Computed values

| Formula | Symmetry | System | Functional | Remark | Result | experimental value |
|---|---|---|---|---|---|---|
| RaNiO3 | #166 | - | hybrid DFT (HSE06) | - | calculated direct gap Eg^dir 1.60 eV | - |
| BaPdP2O7 | #12 | - | hybrid DFT (HSE06) | - | calculated direct gap Eg^dir 3.62 eV; calculated Eg (with SOC) 3.55 eV | - |
| ordered CsSn0.5Ge0.5 | #112 | - | hybrid DFT (HSE06) | - | calculated direct gap Eg^dir 1.62 eV | - |
| B3ON2H | Cm | - | hybrid DFT (HSE06) | - | calculated direct gap Eg^dir 6.33 eV | - |
| InAl4BiSb4 | R3m | - | HSE06+D3 | - | calculated direct gap Eg^dir 1.33 eV; crystallographic density Dx 5.15 g cm⁻³; formation energy with respect to competing phases 39 meV/atom | - |
| ScTeS | #2 | - | hybrid DFT (HSE06) | - | calculated direct gap Eg^dir 1.13 eV | - |
| Mn6Sc2S9 | #162 | - | hybrid DFT (HSE06) | - | calculated direct gap Eg^dir 2.44 eV | - |
| Gd2CdO4 | #227 | - | hybrid DFT (HSE06) | - | calculated direct gap Eg^dir 3.77 eV; calculated Eg (with SOC) 3.74 eV | - |
| K12Pr10Se3S20 | #3 | - | hybrid DFT (HSE06) | 4f levels left out | calculated direct gap Eg^dir 1.91 eV; calculated Eg (with SOC) 1.63 eV | - |
| V2S5 | Fdd2 | - | hybrid DFT (HSE06) | - | calculated direct gap Eg^dir 2.03 eV | - |
| CdTiSiO5 | #15 | - | HSE06+D3 | - | calculated direct gap Eg^dir 4.38 eV; calculated Eg (with SOC) 4.29 eV; crystallographic density Dx 5.01 g cm⁻³; formation energy with respect to competing phases 3 meV/atom | - |
| Ge2SiAs3 | #12 | no spin | DFT (r2SCAN) | - | calculated direct gap Eg^dir 0.64 eV | - |
| hafnon (hafnium silicate) | - | - | DFT (r2SCAN) | - | calculated direct gap Eg^dir 6.36 eV | - |
| Sr3PdO4 | #62 | - | hybrid DFT (HSE06) | - | calculated direct gap Eg^dir 3.55 eV; calculated Eg (with SOC) 3.50 eV | - |
| hexagonal GST | #164 | - | hybrid DFT (HSE06) | - | calculated direct gap Eg^dir 0.43 eV | optical gap = 0.5 eV (hexagonal) |
| Li3SrN3 | P1 | - | DFT (r2SCAN) | - | calculated direct gap Eg^dir 1.15 eV | - |
| M-yttrium tantalate | #15 | - | hybrid DFT (HSE06) | - | calculated direct gap Eg^dir 5.91 eV; calculated Eg (with SOC) 5.74 eV | band gap = 5.0 eV (transmittance) |
| Al2(CN2)3 | R-3c | - | hybrid DFT (HSE06) | - | calculated direct gap Eg^dir 4.25 eV; crystallographic density Dx 2.46 g cm⁻³; formation energy with respect to competing phases 134 meV/atom | - |
| Si3F10 | #6 | - | hybrid DFT (HSE06) | - | calculated direct gap Eg^dir 3.13 eV; crystallographic density Dx 1.77 g cm⁻³; formation energy with respect to competing phases 43 meV/atom | - |
| Zn10Ni3O16 | #12 | - | r2SCAN+U | - | calculated direct gap Eg^dir 0.51 eV | - |
| VWO4 | C2/m | - | r2SCAN+U | - | calculated direct gap Eg^dir 0.91 eV | - |
| orthorhombic silver aluminate | - | - | DFT (r2SCAN) | - | calculated direct gap Eg^dir 1.49 eV | - |
| BaPbHf2(BO3)4 | #155 | - | hybrid DFT (HSE06) | - | calculated direct gap Eg^dir 5.85 eV; calculated Eg (with SOC) 5.13 eV | - |
| Cr2O4F | P4/n | - | hybrid DFT (HSE06) | - | calculated direct gap Eg^dir 2.77 eV | - |
| Pb3BiNiNb3O13 | P1 | - | hybrid DFT (HSE06) | - | calculated direct gap Eg^dir 1.89 eV | - |
| Gd5Ru2O12 | C2/m | - | hybrid DFT (HSE06) | - | calculated direct gap Eg^dir 2.11 eV | - |
| Cs(OF2)(PF6) | #2 | - | hybrid DFT (HSE06) | - | calculated direct gap Eg^dir 6.03 eV | - |
| Ba5Ga6O14 | #36 | - | hybrid DFT (HSE06) | - | calculated direct gap Eg^dir 4.64 eV; calculated Eg (with SOC) 4.55 eV | - |
| zirconium triselenide | #11 | - | hybrid DFT (HSE06) | - | calculated direct gap Eg^dir 1.38 eV | - |
| Cs4RbInPb8 | R-3m | - | hybrid DFT (HSE06) | - | calculated direct gap Eg^dir 0.69 eV; calculated Eg (with SOC) 0.75 eV | - |
| silver nitrate | #61 | - | HSE06+D3 | - | calculated direct gap Eg^dir 3.86 eV; crystallographic density Dx 4.34 g cm⁻³; formation energy with respect to competing phases -84 meV/atom | density = 4.35 g/cm³ (orthorhombic) |
| Ba3Sn2O5S2 | I213 | - | hybrid DFT (HSE06) | - | calculated direct gap Eg^dir 1.94 eV | - |